DFT results

[HSE06 hybrid DFT] trigonal calcium nitride chloride in P-3m1: calculated minimum vertical band gap = 3.404 eV
[HSEsol] Hf2ZrS6, isolated sheet, +1.5% biaxial strain in its plane: calculated minimum vertical band gap = 2.172 eV
[HSE06 hybrid DFT] orthorhombic ordered Sn0.5Ge0.5Se in Pmn21: calculated minimum vertical band gap = 1.353 eV
[rSCAN] trigonal K2BiAsSnS6 in P3, +3% biaxial strain in the (0001) plane: calculated minimum vertical band gap = 1.560 eV
[HSE03] trigonal WSeTe in P-3m1: calculated minimum vertical band gap = 1.493 eV
[r2SCAN meta-GGA] ScGaZnO4 in R3m: calculated minimum vertical band gap = 2.733 eV
[HSE06@PBE] ordered GeS0.5Se0.5, isolated sheet, +2.4% biaxial strain in its plane: calculated minimum vertical band gap = 1.988 eV
[mBJ] double perovskite tricalcium tungstate, +1.6% biaxial strain in the (001) plane, other dimensions held: calculated minimum vertical band gap = 4.260 eV
[GW (G0W0 from PBE)] wurtzite GaN in P63mc, +1.5% biaxial strain in the (0001) plane: calculated minimum vertical band gap = 2.309 eV [experiment: unstrained GaN (2H, P63mc): band gap = 3.4 eV]
[PBE+D3(BJ)] monoclinic Sc2Sb2Se3Te3 in Cm, at 4.5 GPa: calculated minimum vertical band gap = 0.327 eV
[PBE0] trigonal ordered Sc0.5Ga0.5N in P3m1, on the lattice of ScAlN2: calculated minimum vertical band gap = 4.247 eV
[r2SCAN meta-GGA] monoclinic Li7TaAs4 in C2/c: calculated minimum vertical band gap = 2.064 eV
[r2SCAN meta-GGA] trigonal Ga2AlN3 in P3m1: calculated minimum vertical band gap = 2.968 eV [experiment: Ga2AlN3 (alloy, P63mc): band gap = 4.09 eV (film, photoluminescence peak)]
[HSE06 hybrid DFT] pyrite-type germanium(IV) oxide, on the lattice of RuO2: calculated minimum vertical band gap = 1.955 eV [experiment: unstrained GeO2 (rutile, P42/mnm): band gap = 4.68 eV (10 K, optical absorption)]
[HSE06 hybrid DFT] HfZr2GeO8 in Pmm2: calculated minimum vertical band gap = 2.280 eV
[r²SCANh] trigonal GeSi2 in P3m1, -2% uniaxial strain along [0001]: calculated minimum vertical band gap = 1.681 eV
[HSE06@PBE] Mg4CdZnO6 in P2/m, at 16 GPa: calculated minimum vertical band gap = 4.790 eV
[PBEsol0] trigonal germanium carbide in P3m1, -3% biaxial strain in the (0001) plane: calculated minimum vertical band gap = 5.187 eV
[HSE06@PBE] rhombohedral MoSeTe in R3m: calculated minimum vertical band gap = 1.797 eV
[PBE0] monoclinic Zn2ZrTiO6 in C2/m: calculated minimum vertical band gap = 4.881 eV
[DFT (PBE)] Li2HgGeO4 in C2221: calculated minimum vertical band gap = 1.620 eV
[WC] tetragonal PbTiO3 in P4mm: calculated minimum vertical band gap = 2.755 eV
[HSE06@PBE] orthorhombic ditantalum pentoxide in Pbam: calculated minimum vertical band gap = 4.963 eV [experiment: Ta2O5 (Amm2): band gap = 4.0 eV (powder, diffuse reflectance)]
[HSE06@PBE] trigonal Ge3SSeTe in P3m1, -0.75% biaxial strain in the (11-20) plane: calculated minimum vertical band gap = 0.875 eV
[HSE06@PBE] SnGeSeTe in Pmn21: calculated minimum vertical band gap = 0.908 eV
[GW (G0W0 from PBE)] zinc-blende aluminum monophosphide, on the lattice of GaP: calculated minimum vertical band gap = 3.958 eV [experiment: unstrained AlP (F-43m): smallest direct gap = 3.56 eV (300 K)]
[GW (G0W0 from PBE)] monoclinic zirconium(IV) bromide in P2/c, +3% biaxial strain in the (001) plane: calculated minimum vertical band gap = 4.936 eV
[r2SCAN meta-GGA] trigonal Sn5SiC6 in P31m: calculated minimum vertical band gap = 1.731 eV
[DFT (PBEsol)] 3R-ScCuO2, +2.4% uniaxial strain along [0001]: calculated minimum vertical band gap = 2.155 eV [experiment: unstrained ScCuO2 (3-layer polytype, R-3m): optical gap = 3.88 eV (powder, UV-vis absorption spectra)]
[GW (G0W0 from PBE)] cubic GaY3N4 in P-43m: calculated minimum vertical band gap = 1.083 eV
[HSE06@PBE] tetragonal ordered Ge0.5Si0.5O2 in P-421m, +2.4% biaxial strain in the (001) plane: calculated minimum vertical band gap = 4.692 eV
[GW (G0W0 from PBE)] trigonal InGa3Se3S in P3m1, +1.5% uniaxial strain along [0001]: calculated minimum vertical band gap = 1.788 eV